Simulation summary

[GGA-PBE] GaScBN3 (P3m1): volume = 10.8 Å³ per atom
[GGA-PBEsol] Pt2CuAl (P4/mmm), +3% strain applied along the [110] axis: density of states within about 0.2 eV of the Fermi level = 0.173 states/eV per atom, mean Fermi velocity = 6.480 10⁵ m/s, energy relative to the unstrained cell = 8.275 meV/atom, uniaxial stress, positive in tension = 6.153 GPa
[r²SCAN] Sn7Si5 (P3m1), at 1.5 GPa: density of states within about 0.4 eV of the Fermi level = 0.158 states/eV per atom
[rev-vdW-DF2] AgBiNCl (R3m): density = 7.756 g/cm³, mean distance to the nearest neighbour = 2.521 Å, lattice constant a = 3.637 Å, lattice constant c = 20.54 Å, mean distance from the Ag site to its 6 nearest neighbours = 2.700 Å
[MACE-MPA-0 (machine-learned potential)] NiAs-type NiSb: volume = 17.7 Å³ per atom; vs experiment: volume 17.28 Å³/atom (diffraction)
[LDA] In2GaAlO6 (Cm), under biaxial strain of +3% in the (001) plane, other dimensions fixed: electron effective mass = 0.22 electron masses
[GGA-PBE] RuCo2Cu (Cm): shortest distance from Cu to its first shell of neighbours = 2.538 Å, longest distance from Cu to its first shell of neighbours = 2.645 Å
[GGA-PBE] BaSi (Cmcm), at 1 GPa: longest distance from Ba to its first shell of neighbours = 4.170 Å, change in volume = -2.839 %
[GGA-PBE] HfWTi2O8 (P-4m2), (110) biaxial strain, ε = +1%: lattice constant a = 3.925 Å, lattice constant c = 9.894 Å, density = 6.387 g/cm³, mean distance to the nearest neighbour = 1.986 Å, shortest distance from Hf to its first shell of neighbours = 2.034 Å, longest distance from Hf to its first shell of neighbours = 2.146 Å
[HSE] GdYPt2Sb2 (R3m): calculated band gap = 0.82 eV
[revPBE] TiNbAlC (P6_3mc): density of states within about 0.4 eV of the Fermi level = 0.352 states/eV per atom
[GGA-PBEsol] Bi2Te2Se, 2D sheet: electron affinity = 4.61 eV
[GGA-PBEsol] HfTa3Si4 (Pmm2): formation energy = -0.37 eV per atom
[SevenNet-0 (machine-learned potential)] Fe4PtNi3 (C2/m), (001) biaxial strain, ε = +0.5%: energy relative to the unstrained cell = 0.323 meV/atom, mean in-plane stress, positive in tension = 0.869 GPa
[GGA-PBEsol] Zr4CN3 (R-3m), -1.2% biaxial strain in the (0001) plane: strain normal to the (0001) plane = 0.906 %
[GGA-PBEsol] Hg2SSe (P3m1): volume = 27.3 Å³ per atom
[GGA-PBE] VO2 (Pmc2_1), at a pressure of 3 GPa (remark: not the ground state; doubtful: the cells may differ in a second way, such as a distortion that only some of them made, so their differences needn't come from the stated change): lattice constant a = 2.828 Å, lattice constant b = 4.822 Å, lattice constant c = 9.240 Å, density = 4.371 g/cm³, mean distance to the nearest neighbour = 1.843 Å, shortest distance from O to its first shell of neighbours = 1.819 Å; vs experiment: VO2 (P21/c) at ambient pressure: density 4.65 g/cm³
[GGA-PBEsol] SnWO5 (Pm), +0.5% biaxial strain in the (001) plane: lattice constant a = 3.814 Å, lattice constant b = 3.796 Å, lattice constant c = 6.739 Å, density = 6.590 g/cm³, mean distance to the nearest neighbour = 1.898 Å, shortest distance from O to its first shell of neighbours = 1.799 Å
[GGA-PBEsol] Ge-I: bulk modulus = 68 GPa; vs experiment: bulk modulus 77.2 GPa (isothermal)
[GGA-PBE] O3-NaCoO2 (R-3m), at 10 GPa (remark: without LO-TO splitting): highest zone-center phonon = 593 cm⁻¹; vs experiment: NaCoO2 (alpha, three-layer hexagonal cell, R-3m) at ambient pressure: highest zone-centre phonon 586.4 cm⁻¹ (powder, 300 K, Raman)
[rSCAN] simple cubic Sb: volume = 29.6 Å³ per atom; vs experiment: volume 31.55 Å³/atom (diffraction)
[PBE0@PBE] GeSi3O8 (P312): calculated smallest direct gap = 7.471 eV
[PW91] BaTi2SnO6 (P4/mmm) (remark: doubtful: it includes the strain energy of another functional's geometry): formation energy = -2.65 eV per atom
[SevenNet-0 (machine-learned potential)] BaCaTi2O6 (Amm2): formation energy = -3.15 eV per atom
[GFN1-xTB (tight binding)] Ge3Si11 (Imm2), at a pressure of 3 GPa: calculated smallest direct gap = 0.345 eV
[LDA] YZn3PAs2 (P-6m2): formation energy = -0.29 eV per atom
[EAM (force field)] TiTa6 (R-3), (0001) biaxial strain, ε = +2.25%: energy relative to the unstrained cell = 16.48 meV/atom, mean in-plane stress, positive in tension = 6.367 GPa
[GGA-PBE] MgZnNI (R3m), at a pressure of 4 GPa: lattice constant a = 3.472 Å, lattice constant c = 19.01 Å, density = 5.788 g/cm³, mean distance to the nearest neighbour = 2.386 Å, shortest distance from Zn to its first shell of neighbours = 2.174 Å, longest distance from Zn to its first shell of neighbours = 2.174 Å
[GGA-PBE] 2H delafossite CuInO2, (0001) biaxial strain, ε = +3.6%: strain normal to the (0001) plane = -2.185 %
[r2SCAN+SOC] InBP2 (P-6m2), in the GaBP2 lattice: density of states within about 0.2 eV of the Fermi level = 0.085 states/eV per atom
[rev-vdW-DF2] Al2SbF (P-6m2): formation energy = -0.65 eV per atom
[mBJ] Cs6O2ICl (P-6m2): calculated band gap = 3.56 eV